plumboselite (Pb3O2(SeO3)) (Cmc21): calculated and measured properties

### Density
| source | value | notes |
|---|---|---|
| DFT (PBE) | 7.2 g/cm³ | calculated |
| r²SCAN+rVV10 | 8.08 g/cm³ | calculated |
| experiment | 7.952 g/cm³ | plumboselite, orthorhombic, calculated from X-ray cell |
| experiment | 7.98 g/cm³ | orthorhombic, X-ray density |
| experiment | 8.007 g/cm³ | orthorhombic, single crystal, calculated from X-ray cell |

### Volume
| source | value | notes |
|---|---|---|
| rVV10 | 18.8 Å³/atom | calculated |
| r²SCAN+rVV10 | 17.81 Å³/atom | calculated |
| DFT (PBE) | 19.99 Å³/atom | calculated |
| experiment | 17.99 Å³/atom | 296 K, diffraction |
| experiment | 18.11 Å³/atom | diffraction |